Calculated properties

| Crystal | Symmetry | Case | measured | Theory | Volume [Å^3/atom] |
|---|---|---|---|---|---|
| VTaO<sub>5</sub> | Pm, monoclinic | P = 6 GPa | VTaO5 (Pnma) at ambient pressure: volume = 16.19 Å³/atom (diffraction) | PBEsol | 11.5 |